crystal & space group & system & expt. & method & result \\
\hline
Cu2ZnSiS2Te2 & Fmm2 & I substituting for Te, 1 in 8 & - & HSE & calculated widest gap in the density of states around E$_F$ 0.496 eV; calculated HOMO-LUMO energy gap ΔE$_{HL}$ 0.000 eV \\
AlSeI & C2/m & - & - & LDA & calculated widest gap in the density of states around E$_F$ 1.587 eV; calculated HOMO-LUMO energy gap ΔE$_{HL}$ 1.587 eV \\
La$_4$Ba$_3$O$_9$ & R3, rhombohedral & - & - & DSH & calculated widest gap in the density of states around E$_F$ 5.735 eV; calculated HOMO-LUMO energy gap ΔE$_{HL}$ 5.735 eV \\
TaK$_7$As$_4$ & Pmn2$_1$, orthorhombic & neutral vacancy on the potassium sublattice (9-fold site), supercell size: 24 atoms & undoped TaK7As4 (Pmn21): band gap = 1.8 eV & r²SCAN & calculated widest gap in the density of states around E$_F$ 1.407 eV; calculated HOMO-LUMO energy gap ΔE$_{HL}$ 0.000 eV \\
InSiTe$_3$ & P$\bar{3}$1m, trigonal & indium-site aluminum, 1-in-6 replacement & - & LDA & calculated widest gap in the density of states around E$_F$ 0.323 eV; calculated HOMO-LUMO energy gap ΔE$_{HL}$ 0.323 eV \\
Cd$_4$MgS$_5$ & Cm, monoclinic & - & - & WC & calculated widest gap in the density of states around E$_F$ 1.361 eV; calculated HOMO-LUMO energy gap ΔE$_{HL}$ 1.361 eV \\
Al$_4$P$_2$AsSb & I$\bar{4}$, tetragonal & - & - & mBJ & calculated widest gap in the density of states around E$_F$ 1.891 eV; calculated HOMO-LUMO energy gap ΔE$_{HL}$ 1.891 eV \\
SnI2O6F2 & P21 & neutral I vacancy (site 2 of 2), 44-atom cell & undoped SnI2O6F2 (P21): band gap = 4.08 eV & r2SCAN+D3(BJ) & calculated widest gap in the density of states around E$_F$ 1.825 eV; calculated HOMO-LUMO energy gap ΔE$_{HL}$ 1.762 eV \\
PbCs$_2$SbH & P2$_1$/m, monoclinic & antimony-site tin, 1-in-8 replacement & - & HISS & calculated widest gap in the density of states around E$_F$ 0.915 eV; calculated HOMO-LUMO energy gap ΔE$_{HL}$ 0.915 eV; net spin magnetic moment per cell 1 μ_B; largest local spin magnetic moment μ$_{spin}$ 0.377 μ_B \\
X1-Lu$_2$SiO$_5$ & - & lutetium-site yttrium (site 2 of 2), 1-in-8 replacement & undoped Lu2SiO5 (C2/c): optical gap = 6.6 eV (8 K) & HSE & calculated widest gap in the density of states around E$_F$ 6.303 eV; calculated HOMO-LUMO energy gap ΔE$_{HL}$ 6.303 eV \\
V$_3$BaO$_8$ & P2$_1$/m, monoclinic & - & - & HSE & calculated widest gap in the density of states around E$_F$ 2.983 eV; calculated HOMO-LUMO energy gap ΔE$_{HL}$ 2.983 eV; largest local spin magnetic moment μ$_{spin}$ 0.757 μ_B \\
Al$_5$GaSb$_6$ & R3, rhombohedral & - & - & HSE & calculated widest gap in the density of states around E$_F$ 1.407 eV; calculated HOMO-LUMO energy gap ΔE$_{HL}$ 1.407 eV \\